DFT results

| Compound | Space group | System | Theory | Result | experimental value |
|---|---|---|---|---|---|
| CdGaSbS | No. 160 | - | HSE06 | calculated minimum direct band gap 0.87 eV | - |
| AuCu3-type YIn3 | - | - | linear response in r²SCAN | electron-phonon mass enhancement parameter λ at the r2SCAN level, after any spin-orbit coupling correction 0.51 | - |
| CdCrIO6 | No. 149 | - | r²SCAN+U | volume per atom 12.1 Å³ per atom | - |
| TaPt3 | Pmmn | - | r2SCAN | volume per atom 15.6 Å³ per atom | volume = 15.39 Å³/atom (diffraction) |
| Zn4TeS3 | No. 31 | - | HSEsol, of the electrons alone, at long wavelengths | optical birefringence 0.037; refr. index 2.415 | - |
| Ag7Hf6F31 | No. 148 | - | r²SCAN0 | calculated bandgap energy 5.94 eV | - |
| GaAl2P3 | P3m1 | (01-14) surface | r2SCAN | surface energy σ 1.00 J m⁻² | - |
| GdAu | No. 63 | (101) facet | r2SCAN | work function φ 3.22 eV | - |